First-principles data

tetragonal GaCa5Rb9Br10F10 (space group I4) by r2SCAN+rVV10 => net magnetization 0.00 μB per atom
FeAsO4 (space group Pnma) by r2SCAN+U+rVV10 => maximum atomic magnetic moment μ_max 3.96 μ_B, μ0M 0.00 T, energy by which FM order is favored over the best competing order -64 meV per magnetic atom [measured: FeAsO4 (P21/c): ordered moment 4.01 μB (for Fe, 4.2 K, time-of-flight neutron powder diffraction)]
cubic Na2KSb (space group Fm-3m), interstitial H atom (H_i) by the study of a defect (r2SCAN+rVV10, against HSE06's band edges) => defect formation energy (DFE) with EF at the center of the band gap, under defect-favoring growth conditions 1.59 eV
monoclinic La6AsS5 (space group C2/m) by PBEsol => E_surf for the lowest-energy termination of the most easily formed face 0.68 J/m², Φ (lowest-energy face, lowest-energy termination) 2.40 eV